At the MACE-MPA-0 (machine-learned potential) level, CaC6 [Pm-3m] shows a Voigt–Reuss–Hill shear modulus of 23.57 GPa, an aggregate Young's modulus Y (VRH) of 68.72 GPa, an elastic stiffness c11 of 384.2 GPa, an elastic stiffness c12 of 214.1 GPa, an elastic stiffness c44 of 5.99 GPa and a polycrystalline Poisson's ratio ν (Hill average) of 0.458.
At the PET-OMat-S (machine-learned potential) level, HfNiGe [F-43m, #216] shows a Voigt–Reuss–Hill shear modulus of 84.36 GPa, an aggregate Young's modulus Y (VRH) of 211.2 GPa, an elastic stiffness c11 of 252.3 GPa, an elastic stiffness c12 of 86.68 GPa, an elastic stiffness c44 of 85.42 GPa and a polycrystalline Poisson's ratio ν (Hill average) of 0.252.
At the SevenNet-l3i5 (machine-learned potential) level, ZrVC2 [P4/mmm] shows a Voigt–Reuss–Hill shear modulus of 154.7 GPa, an aggregate Young's modulus Y (VRH) of 380.3 GPa, an elastic stiffness c11 of 451.0 GPa, an elastic stiffness c12 of 165.5 GPa, an elastic stiffness c13 of 96.51 GPa and an elastic stiffness c33 of 488.5 GPa.
According to MACE-MPA-0 (machine-learned potential), RbN2 [I4/mmm] has a Voigt–Reuss–Hill shear modulus of 7.19 GPa, an aggregate Young's modulus Y (VRH) of 19.13 GPa, an elastic stiffness c11 of 28.89 GPa, an elastic stiffness c12 of 15.07 GPa, an elastic stiffness c13 of 3.41 GPa and an elastic stiffness c33 of 72.91 GPa.
At the GGA-PBEsol level, K₈Se₃S [Pm-3m, #221] shows a Voigt–Reuss–Hill shear modulus of 9.14 GPa, an aggregate Young's modulus Y (VRH) of 23.56 GPa, a largest normal-mode wavenumber at the simulation cell's Brillouin-zone center of 159.3 1/cm, a formation energy referenced to the Fm-3m phases of K₂S and K₂Se of 2.224 meV per atom, a polycrystalline Poisson's ratio ν (Hill average) of 0.289 and a polycrystalline longitudinal sound velocity of 3.680 km/s.
At the PET-OMAD-S (machine-learned potential) level, cubic ZnS shows a Voigt–Reuss–Hill shear modulus of 33.33 GPa, an aggregate Young's modulus Y (VRH) of 87.21 GPa, an elastic stiffness c11 of 102.4 GPa, an elastic stiffness c12 of 62.41 GPa, an elastic stiffness c44 of 46.96 GPa and a polycrystalline Poisson's ratio ν (Hill average) of 0.308. Experimentally, it has a shear modulus of 31.8 GPa (β, polycrystal), a Young's modulus of 74.5 GPa (Cleartran), a C11 of 100 GPa (sphalerite, single crystal, 298 K), a C12 of 65.34 GPa (cubic, single crystal, 298 K, constant E), a C44 of 46.1 GPa (zincblende, 300 K) and a Poisson's ratio of 0.29 (sphalerite, CVD material).
At the GGA-PBEsol level, AlN (-0.75% uniaxial strain parallel to [11-20]) shows a Voigt–Reuss–Hill shear modulus of 119.6 GPa, an aggregate Young's modulus Y (VRH) of 300.3 GPa, an elastic strain energy of 0.604 meV per atom, a longitudinal stress in uniaxial tension (+) or compression (−) of -2.419 GPa and a polycrystalline Poisson's ratio ν (Hill average) of 0.256. In experiments on unstrained AlN (P63mc), the shear modulus is 131 GPa and the Poisson's ratio is 0.25 (ceramic, hot-pressed). In experiments on unstrained AlN (hexagonal, P63mc), the Young's modulus is 345 GPa.
According to PET-OMAD-S (machine-learned potential), AlB2-type MgB2 [P6/mmm] has a Voigt–Reuss–Hill shear modulus of 121.8 GPa, an aggregate Young's modulus Y (VRH) of 288.7 GPa, an elastic stiffness c11 of 442.8 GPa, an elastic stiffness c12 of 77.37 GPa, an elastic stiffness c13 of 16.39 GPa and an elastic stiffness c33 of 305.4 GPa. In experiments on MgB2 (P6/mmm), the shear modulus is 115.6 GPa (polycrystal, 295 K, resonant ultrasound spectroscopy) and the Young's modulus is 272.5 GPa (ceramic, resonant ultrasound spectroscopy).
At the GGA-PBEsol level, rock-salt CsCl [Fm-3m, #225] shows a Voigt–Reuss–Hill shear modulus of 6.78 GPa, an aggregate Young's modulus Y (VRH) of 17.67 GPa, an elastic stiffness c11 of 34.85 GPa, an elastic stiffness c12 of 5.12 GPa, an elastic stiffness c44 of 3.75 GPa and a largest normal-mode wavenumber at the simulation cell's Brillouin-zone center of 109.0 1/cm. As measured, CsCl (CsCl type, Pm-3m) has a shear modulus of 10.03 GPa (298 K, Hill average from single-crystal constants, ultrasonic pulse). As measured, CsCl (Pm-3m) has a Young's modulus of 25 GPa.
At the PET-MAD-S 1.6 (machine-learned potential) level, ScInN₂ [R-3m, #166] shows a Voigt–Reuss–Hill shear modulus of 114.6 GPa, an aggregate Young's modulus Y (VRH) of 287.2 GPa, an elastic stiffness c11 of 386.5 GPa, an elastic stiffness c12 of 110.0 GPa, an elastic stiffness c13 of 94.79 GPa and an elastic stiffness c33 of 373.9 GPa.
At the MACE-MPA-0 (machine-learned potential) level, RuIr [P4/mmm, #123] shows a Voigt–Reuss–Hill shear modulus of 249.1 GPa, an aggregate Young's modulus Y (VRH) of 616.5 GPa, an elastic stiffness c11 of 752.6 GPa, an elastic stiffness c12 of 157.8 GPa, an elastic stiffness c13 of 263.2 GPa and an elastic stiffness c33 of 650.1 GPa.
According to PET-OMAD-S (machine-learned potential), pyrite FeS₂ has a Voigt–Reuss–Hill shear modulus of 128.6 GPa, an aggregate Young's modulus Y (VRH) of 307.6 GPa, an elastic stiffness c11 of 403.8 GPa, an elastic stiffness c12 of 50.73 GPa, an elastic stiffness c44 of 103.9 GPa and a polycrystalline Poisson's ratio ν (Hill average) of 0.196. Experiment gives it a shear modulus of 132.5 GPa (pyrite), a Young's modulus of 286.8 GPa (pyrite, 298 K, average value), a C11 of 381.8 GPa (cubic, single crystal), a C12 of 31 GPa (single crystal, 300 K), a C44 of 105 GPa (pyrite, single crystal) and a Poisson's ratio of 0.15 (pyrite).